With DFT (PBEsol), we obtain for tetragonal Se2 Si1 in No. 122 an average volume per atom of 25.4 Å^3/atom. Experimentally, Se2 Si1 (Ibam) has a volume of 28.28 Å³/atom (diffraction).
With WC, we obtain for tetragonal Ni2 Si2 Ta1 in No. 139 an average volume per atom of 12.7 Å^3/atom.
With PET-OMAD-S (machine-learned potential), we obtain for tetragonal Mg1 Pb2 S2 Se1 in No. 139 (at 2 GPa) an average volume per atom of 23.2 Å^3/atom.
Calculations on tetragonal Ag2 Pb1 Te4 Zn1 in No. 121 (at 1 GPa) with HISS yield an average volume per atom of 32.0 Å^3/atom.
With MACE-MPA-0 (machine-learned potential), we obtain for SrVNiAs2 in I-4m2 an average volume per atom of 20.0 Å^3/atom.
Calculations on trigonal ordered AlP0.5As0.5 in No. 156 (at 2 GPa) with PET-MAD-S 1.6 (machine-learned potential) yield an average volume per atom of 21.2 Å^3/atom.
With DFT (PBEsol), we obtain for cubic Cu1 Mo1 Nb1 Ti1 in No. 216 ((001) biaxial strain, ε = -1%) an average volume per atom of 15.1 Å^3/atom.
Calculations on InGa3TeSe2S in Cm with rVV10 yield an average volume per atom of 27.9 Å^3/atom.
With DFT (r2SCAN), we obtain for monoclinic Al4 Bi2 N1 P1 in No. 6 an average volume per atom of 22.1 Å^3/atom.
With DFT (r2SCAN), we obtain for monoclinic La1 Lu1 Nb2 O8 in No. 8 ((001) biaxial strain, ε = -2%) an average volume per atom of 13.1 Å^3/atom.
Calculations on Hf3Te2 in I4/mmm with DFT (LDA) yield an average volume per atom of 23.2 Å^3/atom.
With DFT (PBEsol), we obtain for orthorhombic La2 Ni2 Zn1 in No. 71 an average volume per atom of 19.5 Å^3/atom.
Calculations on Sc4GeSe2S in P2/m with MACE-MPA-0 (machine-learned potential) yield an average volume per atom of 19.9 Å^3/atom.
With PET-OMAD-S (machine-learned potential), we obtain for rock-salt ZnO in No. 225 ((110) biaxial strain, ε = +1.5%) an average volume per atom of 9.9 Å^3/atom. Experiment gives unstrained ZnO (P63mc) a volume of 11.90 Å³/atom (293 K, diffraction).
Calculations on tetragonal In1 Ta3 in No. 123 with PET-OMAD-S (machine-learned potential) yield an average volume per atom of 18.4 Å^3/atom.
Calculations on ZrNiAl-type LaPdSn (+3% [11-20] uniaxial strain) with DFT (r2SCAN) yield an average volume per atom of 24.3 Å^3/atom.
With DFT (r2SCAN), we obtain for hexagonal Nb1 Ni2 in No. 191 (at 12 GPa) an average volume per atom of 12.2 Å^3/atom.
With MACE-MPA-0 (machine-learned potential), we obtain for Hf4TaW3Si4 in I-42m (-0.75% biaxial strain in the (001) plane) an average volume per atom of 17.0 Å^3/atom.
Calculations on B2 CoGa in No. 221 with DFT (r2SCAN) yield an average volume per atom of 11.5 Å^3/atom. As measured, it has a volume of 11.92 Å³/atom (diffraction).
Calculations on rhombohedral Ca3 O9 Sc4 in No. 148 with MACE-MPA-0 (machine-learned potential) yield an average volume per atom of 13.4 Å^3/atom.
With DFT (r2SCAN), we obtain for SrIrO3 in Imma an average volume per atom of 12.3 Å^3/atom.
Calculations on cubic Ba1 F6 Ti1 in No. 225 with DFT (LDA) yield an average volume per atom of 20.7 Å^3/atom.
Calculations on D022 TaPd3 in No. 139 (+2.4% [100] uniaxial strain) with r2SCAN+SOC yield an average volume per atom of 15.3 Å^3/atom. When unstrained TaPd3 (I4/mmm) is measured, the volume is 15.01 Å³/atom (diffraction).
Calculations on orthorhombic Se5 Zr1 in No. 63 (-2.4% [001] uniaxial strain) with DFT (LDA) yield an average volume per atom of 24.6 Å^3/atom.